Computed values

Ge6H12N3OP [R3m]
functional: GGA-PBEsol
calculated band gap: 2.61 eV

WAl8 [I4/mmm], +1% biaxial strain in the (001) plane
functional: HSE
calculated band gap: 0.00 eV

MgPd2Pt5 [I4/mmm]
functional: PBEsol+DMFT
calculated band gap: 0.00 eV

ScCo5 [P6/mmm]
functional: r²SCAN
calculated band gap: 0.00 eV

Sn2W2S3Se5 [P3m1]
functional: HSE
calculated band gap: 0.00 eV

SnPt2Se6 [C2/m], +0.5% uniaxial strain along [010]
functional: r2SCAN+D3(BJ)
calculated band gap: 0.65 eV

AuNi2Sn3 [P63/mmc]
functional: MS2
calculated band gap: 0.00 eV

C6Cl4Ru2S6 [C2/m], under 2 GPa
functional: DD-RSH-CAM
calculated band gap: 3.77 eV

Nb2SeS [Pmm2], Pmm2 order with 25% unlike pairs
functional: GGA-PBEsol
calculated band gap: 0.00 eV

Co6NiTa2V2 [P3m1], -4.5% (0001) biaxial strain, out-of-plane dimension fixed
functional: HSEsol
calculated band gap: 0.00 eV

HfSi5C3Ge3 [P3m1]
functional: GFN1-xTB (tight binding)
calculated band gap: 0.00 eV

InMn [P4/mmm]
functional: r²SCAN
calculated band gap: 0.00 eV

HfMo4O16Zr [C2], (001) biaxial strain, ε = +0.5%
functional: HSE
calculated band gap: 4.32 eV

AgIn5S7Se [R3m]
functional: mTASK
calculated band gap: 1.00 eV

Ca2S3Y [P-3m1]
functional: TM
calculated band gap: 0.00 eV

stannous bromide [Pnma], +3% uniaxial deformation along [001]
functional: DD-r2SCANH
calculated band gap: 3.56 eV
expt.: unstrained SnBr2 (Pnma): band gap = 3.5 eV (single crystal, 300 K, optical absorption)

KAu2P [I-42d]
functional: B3LYP
calculated band gap: 1.91 eV

cubic CsPbF3 [Pm-3m]
functional: HSE06@PBE
calculated band gap: 3.75 eV

C7H6N2 [P21], at 1 GPa
functional: sX-LDA
calculated band gap: 3.85 eV

Au4FeMnPd3 [P-1], P-1-ordered, unlike-pair fraction 67%
functional: HSE
calculated band gap: 0.00 eV

B4Co2Mn [Immm], parallel (FM) spin order
functional: HSE
calculated band gap: 0.00 eV

Ag2Ba2GaPbZn4 [C2], under uniaxial strain of -2.4% in the [010] direction, other dimensions fixed
functional: SOGGA
calculated band gap: 0.00 eV

Co4In3Mn [R-3m]
functional: HSE
calculated band gap: 0.00 eV

BeGeLiNaSe4 [I-4]
functional: revTPSS
calculated band gap: 2.19 eV